| compound | symmetry | theory | V/N [Å³ per atom] | expt. |
|---|---|---|---|---|
| PuCl3 | P63/m, No. 176 | r²SCAN | 25.5 | volume = 24.99 Å³/atom (diffraction) |
| Ba2SrAg | P4mm, No. 99 | r²SCAN | 46.3 | - |
| La2Zn | I4/mmm, No. 139 | r²SCAN | 30.4 | - |
| BaHg(SeO4)2 | R-3, No. 148 | r²SCAN | 15.0 | - |
| C8H24N4P4 | I41/a, No. 88 | r2SCAN+rVV10 | 9.4 | - |
| LaMgNiGa2 | Imm2, No. 44 | r²SCAN | 19.8 | - |
| NaBeB3O6 | Pna21, No. 33 | r²SCAN | 10.8 | volume = 10.85 Å³/atom (293 K, diffraction) |
| BaCr2Se4 | Pmmn, No. 59 | r2SCAN+rVV10 | 25.7 | - |
| CsSrNpBr6 | P-31c | r2SCAN+U | 45.6 | - |
| HgCrSbCl6 | P312, No. 149 | r2SCAN+U+rVV10 | 32.9 | - |
| Y8PtSb3Te4 | R-3m, No. 166 | r2SCAN+rVV10 | 29.0 | - |
| Fe2Co3 | C2/m | r²SCAN | 11.3 | - |
| RbNaThCl6 | P-31c, No. 163 | r2SCAN+rVV10 | 33.4 | - |
| Ba3RhC4 | C2/m, No. 12 | r²SCAN | 21.8 | - |
| Bi2CdZrO6 | R3, No. 146 | r²SCAN | 14.8 | - |
| PdO2 | R-3m | r2SCAN+rVV10 | 13.0 | - |
| Pd5Ga2Sn | I4/mcm | r²SCAN | 15.6 | - |
| Zr4Rh3Pt | Pm, No. 6 | r²SCAN | 18.3 | - |
| V3Rh2Ir3 | Immm, No. 71 | r²SCAN | 13.7 | - |
| La2RuGe3 | Fmmm | r²SCAN | 23.0 | - |
| LiCr2AsO6 | R3, No. 146 | r2SCAN+U | 9.5 | - |
| Rb2KPaSe4 | P2/m | r2SCAN+rVV10 | 33.4 | - |
| SrMgCo2F8 | P2/m | r2SCAN+U | 13.1 | - |
| La5Ag2Sn | I4/mcm, No. 140 | r²SCAN | 31.4 | - |
| ScMgPd2 | P4/mmm, No. 123 | r²SCAN | 16.9 | - |
| Rb2WCl2F4 | C2/m, No. 12 | r2SCAN+U | 21.8 | - |
| Ag7Zn2InSb2 | Cmmm, No. 65 | r²SCAN | 19.2 | - |
| RbK2PaF8 | I-4m2, No. 119 | r²SCAN | 18.0 | - |
| BiTcO4F | C2/m, No. 12 | r²SCAN | 17.0 | - |
| ordered W0.5Mo0.5Co3 | Pmm2, No. 25 | r²SCAN | 11.6 | - |
| NbPd5Al | P4/mmm | r²SCAN | 15.6 | - |
| C10H14N8O5 | Pmmn, No. 59 | r2SCAN+rVV10 | 8.0 | - |